Simulation summary

| compound | symmetry | case | lab value | functional | result |
|---|---|---|---|---|---|
| alpha-quartz SiO2 | P3221 | at 4.5 GPa | SiO2 (P42/mnm) at ambient pressure: optical gap 8.75 eV (single crystal, 290 K, optical absorption threshold) | hybrid DFT (HSE06) | calculated minimum direct band gap 8.271 eV |
| Mn5Rh | P-62m | - | - | DFT (LDA) | density of states N(E) averaged over approximately E_F ± 0.2 eV 1.234 states/eV per atom |
| tetragonal PbTiO3 | P4mm | +1.5% biaxial strain in the (110) plane | - | r2SCANh | calculated VBM–CBM gap 2.90 eV |
| CuAlGaS3Br | Cm | - | - | DFT (PBEsol) | average volume per atom 21.1 Å³ per atom |